{"formula": "Mg4CdTe5", "sg": "P3m1", "xc": "r2SCAN with independent particles and G0W0's gap", "Abbe number": 13.5, "spread of the onset of absorption between polarisations [eV]": 0.30, "electronic permittivity by independent particles": 5.06, "limiting solar efficiency of a film 30 nm thick [%]": 0.76, "absorption coefficient at 589 nm [per μm]": 0.00}
{"formula": "scheelite-type strontium molybdate", "sg": "No. 88", "xc": "r2SCAN with independent particles and HSE06's gap", "Abbe number": 31.4, "spread of the onset of absorption between polarisations [eV]": 0.10, "electronic permittivity by independent particles": 3.91, "limiting solar efficiency of a film 500 nm thick [%]": 0.0, "absorption coefficient at 589 nm [per μm]": 0.00}
{"formula": "huntite-type yttrium gallium borate", "sg": "No. 155", "xc": "r2SCAN with independent particles and HSE06's gap", "Abbe number": 66.8, "spread of the onset of absorption between polarisations [eV]": 0.56, "electronic permittivity by independent particles": 3.13, "limiting solar efficiency of a film 500 nm thick [%]": 0.0, "absorption coefficient at 589 nm [per μm]": 0.00}
{"formula": "RaTiO3", "sg": "No. 38", "xc": "r2SCAN with independent particles and HSE06's gap", "Abbe number": 26.1, "spread of the onset of absorption between polarisations [eV]": 0.06, "electronic permittivity by independent particles": 4.67, "limiting solar efficiency of a film 500 nm thick [%]": 0.0, "absorption coefficient at 589 nm [per μm]": 0.00}
{"formula": "K3Mo2Br9", "sg": "No. 176", "xc": "r2SCAN+U+rVV10 with independent particles and r2SCAN+U+rVV10's gap", "Abbe number": 15.0, "electronic permittivity by independent particles": 3.82}
{"formula": "trirutile-type magnesium tantalate", "xc": "r2SCAN with independent particles and HSE06's gap", "Abbe number": 29.5, "spread of the onset of absorption between polarisations [eV]": 0.02, "electronic permittivity by independent particles": 4.40, "limiting solar efficiency of a film 500 nm thick [%]": 0.0, "absorption coefficient at 589 nm [per μm]": 0.00}
{"formula": "scheelite-type calcium molybdate", "xc": "r2SCAN with independent particles and HSE06's gap", "Abbe number": 31.2, "spread of the onset of absorption between polarisations [eV]": 0.15, "electronic permittivity by independent particles": 4.10, "limiting solar efficiency of a film 500 nm thick [%]": 0.0, "absorption coefficient at 589 nm [per μm]": 0.00}
{"formula": "scandium oxide", "sg": "No. 167", "measured": "Sc2O3 (Ia-3): electronic permittivity = 4 (from n squared)", "xc": "r2SCAN with independent particles and HSE06's gap", "Abbe number": 40.3, "spread of the onset of absorption between polarisations [eV]": 0.01, "electronic permittivity by independent particles": 3.97, "limiting solar efficiency of a film 500 nm thick [%]": 0.0, "absorption coefficient at 589 nm [per μm]": 0.00}
{"formula": "sodium sulfide", "sg": "No. 62", "xc": "an independent-particle absorption spectrum (r2SCAN, shifted to HSE06's gap)", "Abbe number": 13.8, "photon energy at which absorption reaches 1 per μm [eV]": 3.22, "long-wave birefringence by independent particles": 0.009, "spread of the onset of absorption between polarisations [eV]": 0.23, "long-wave refractive index by independent particles": 1.90, "electronic permittivity by independent particles": 3.63}
{"formula": "wolframite indium tantalate", "xc": "r2SCAN with independent particles and HSE06's gap", "Abbe number": 36.0, "spread of the onset of absorption between polarisations [eV]": 0.12, "electronic permittivity by independent particles": 4.23, "limiting solar efficiency of a film 500 nm thick [%]": 0.0, "absorption coefficient at 589 nm [per μm]": 0.00}
{"formula": "Mg2GeSiN4", "sg": "No. 31", "xc": "r2SCAN+rVV10 with independent particles and HSE06's gap", "Abbe number": 35.9, "spread of the onset of absorption between polarisations [eV]": 0.66, "electronic permittivity by independent particles": 4.16, "limiting solar efficiency of a film 500 nm thick [%]": 0.0, "absorption coefficient at 589 nm [per μm]": 0.00}
{"formula": "Ga4Al2O9", "sg": "No. 165", "xc": "r2SCAN with independent particles and HSE06's gap", "Abbe number": 61.0, "spread of the onset of absorption between polarisations [eV]": 0.06, "electronic permittivity by independent particles": 3.41, "limiting solar efficiency of a film 500 nm thick [%]": 0.0, "absorption coefficient at 589 nm [per μm]": 0.00}
{"formula": "La7Nb3W4O30", "sg": "No. 2", "xc": "r2SCAN with independent particles and HSE06's gap", "Abbe number": 30.7, "spread of the onset of absorption between polarisations [eV]": 0.12, "electronic permittivity by independent particles": 4.65, "limiting solar efficiency of a film 500 nm thick [%]": 0.0, "absorption coefficient at 589 nm [per μm]": 0.00}
{"formula": "α-cristobalite GeO2", "sg": "P41212", "measured": "GeO2 (P42/mnm): electronic permittivity = 4.4 (along c)", "xc": "r2SCAN with independent particles and HSE06's gap", "Abbe number": 51.3, "spread of the onset of absorption between polarisations [eV]": 0.20, "electronic permittivity by independent particles": 2.69, "limiting solar efficiency of a film 500 nm thick [%]": 0.0, "absorption coefficient at 589 nm [per μm]": 0.00}
{"formula": "GaAlN2", "sg": "No. 26", "measured": "Al0.5Ga0.5N (alloy, P63mc): electronic permittivity = 4.4 (film, in the basal plane, infrared ellipsometry)", "xc": "r2SCAN with independent particles and HSE06's gap", "Abbe number": 35.3, "spread of the onset of absorption between polarisations [eV]": 0.07, "electronic permittivity by independent particles": 4.43, "limiting solar efficiency of a film 500 nm thick [%]": 0.0, "absorption coefficient at 589 nm [per μm]": 0.00}
{"formula": "icosahedral boron arsenide (B6As)", "xc": "r2SCAN+rVV10 with independent particles and HSE06's gap", "Abbe number": 24.4, "spread of the onset of absorption between polarisations [eV]": 0.28, "electronic permittivity by independent particles": 7.21, "limiting solar efficiency of a film 500 nm thick [%]": 0.1, "absorption coefficient at 589 nm [per μm]": 0.00}
{"formula": "KNaSe", "sg": "No. 62", "xc": "an independent-particle absorption spectrum (r2SCAN, shifted to HSE06's gap)", "Abbe number": 12.1, "photon energy at which absorption reaches 1 per μm [eV]": 3.06, "long-wave birefringence by independent particles": 0.021, "spread of the onset of absorption between polarisations [eV]": 0.11, "long-wave refractive index by independent particles": 1.94, "electronic permittivity by independent particles": 3.76}
{"formula": "Ba2Sr2CaTi5O15", "sg": "No. 38", "xc": "r2SCAN with independent particles and HSE06's gap", "Abbe number": 22.8, "spread of the onset of absorption between polarisations [eV]": 0.17, "electronic permittivity by independent particles": 4.81, "limiting solar efficiency of a film 500 nm thick [%]": 0.0, "absorption coefficient at 589 nm [per μm]": 0.00}
{"formula": "Sc3AlO6", "sg": "No. 148", "xc": "an independent-particle absorption spectrum (r2SCAN, shifted to HSE06's gap)", "Abbe number": 46.0, "long-wave birefringence by independent particles": 0.006, "spread of the onset of absorption between polarisations [eV]": 0.02, "long-wave refractive index by independent particles": 1.92, "electronic permittivity by independent particles": 3.71, "limiting solar efficiency of a film 50 nm thick [%]": 0.0}
{"formula": "TlAc3O6", "sg": "No. 36", "xc": "r2SCAN with independent particles and HSE06's gap", "Abbe number": 16.8, "spread of the onset of absorption between polarisations [eV]": 0.25, "electronic permittivity by independent particles": 4.18, "limiting solar efficiency of a film 500 nm thick [%]": 3.0, "absorption coefficient at 589 nm [per μm]": 0.00}
{"formula": "Sr2La2O5", "sg": "Cmce", "xc": "r2SCAN with independent particles and HSE06's gap", "Abbe number": 37.8}
{"formula": "LiCu5I6", "sg": "No. 156", "xc": "r2SCAN with independent particles and HSE06's gap", "Abbe number": 17.3, "spread of the onset of absorption between polarisations [eV]": 0.20, "electronic permittivity by independent particles": 4.94, "limiting solar efficiency of a film 500 nm thick [%]": 2.7, "absorption coefficient at 589 nm [per μm]": 0.00}
{"formula": "MgGa2GeN4", "sg": "No. 31", "xc": "r2SCAN with independent particles and G0W0's gap", "Abbe number": 31.6, "spread of the onset of absorption between polarisations [eV]": 0.10, "electronic permittivity by independent particles": 4.52, "limiting solar efficiency of a film 500 nm thick [%]": 0.0, "absorption coefficient at 589 nm [per μm]": 0.00}
{"formula": "InAlSeS2", "sg": "P61", "xc": "r2SCAN+rVV10 with independent particles and HSE06's gap", "Abbe number": 12.6, "spread of the onset of absorption between polarisations [eV]": 0.20, "electronic permittivity by independent particles": 5.69, "absorption coefficient at 589 nm [per μm]": 0.00}
{"formula": "Cs3Mo2Br9", "sg": "No. 194", "xc": "r2SCAN+U+rVV10 with independent particles and r2SCAN+U+rVV10's gap", "Abbe number": 16.2, "electronic permittivity by independent particles": 3.88}
{"formula": "lithium indium oxide", "sg": "No. 141", "xc": "r2SCAN with independent particles and HSE06's gap", "Abbe number": 33.7, "spread of the onset of absorption between polarisations [eV]": 0.06, "electronic permittivity by independent particles": 3.65, "limiting solar efficiency of a film 500 nm thick [%]": 0.0, "absorption coefficient at 589 nm [per μm]": 0.00}
{"formula": "LiBiSi2O6", "sg": "No. 15", "xc": "r2SCAN with independent particles and HSE06's gap", "Abbe number": 40.9, "spread of the onset of absorption between polarisations [eV]": 0.57, "electronic permittivity by independent particles": 3.35, "limiting solar efficiency of a film 500 nm thick [%]": 0.0, "absorption coefficient at 589 nm [per μm]": 0.00}
{"formula": "cubic barium zirconate", "sg": "No. 221", "measured": "electronic permittivity = 4", "xc": "r2SCAN with independent particles and HSE06's gap", "Abbe number": 36.5, "spread of the onset of absorption between polarisations [eV]": 0.00, "electronic permittivity by independent particles": 4.14, "limiting solar efficiency of a film 500 nm thick [%]": 0.0, "absorption coefficient at 589 nm [per μm]": 0.00}
{"formula": "YAlGeO5", "sg": "Pbam", "xc": "r2SCAN with independent particles and HSE06's gap", "Abbe number": 57.4, "spread of the onset of absorption between polarisations [eV]": 0.24, "electronic permittivity by independent particles": 3.43, "limiting solar efficiency of a film 500 nm thick [%]": 0.0, "absorption coefficient at 589 nm [per μm]": 0.00}
{"formula": "SrPbGeO4", "sg": "P212121", "xc": "r2SCAN with independent particles and HSE06's gap", "Abbe number": 26.9, "spread of the onset of absorption between polarisations [eV]": 0.00, "electronic permittivity by independent particles": 3.84, "limiting solar efficiency of a film 500 nm thick [%]": 0.0, "absorption coefficient at 589 nm [per μm]": 0.00}
{"formula": "zinc antimonate", "sg": "No. 136", "xc": "r2SCAN with independent particles and HSE06's gap", "Abbe number": 28.5, "spread of the onset of absorption between polarisations [eV]": 0.47, "electronic permittivity by independent particles": 3.86, "limiting solar efficiency of a film 500 nm thick [%]": 1.1, "absorption coefficient at 589 nm [per μm]": 0.00}
{"formula": "Cs2NiO2", "sg": "No. 139", "xc": "r2SCAN+U with independent particles and r2SCAN+U's gap", "Abbe number": 7.6, "spread of the onset of absorption between polarisations [eV]": 0.06, "electronic permittivity by independent particles": 3.50, "absorption coefficient at 589 nm [per μm]": 0.00, "limiting solar efficiency of a film 50 nm thick [%]": 2.4}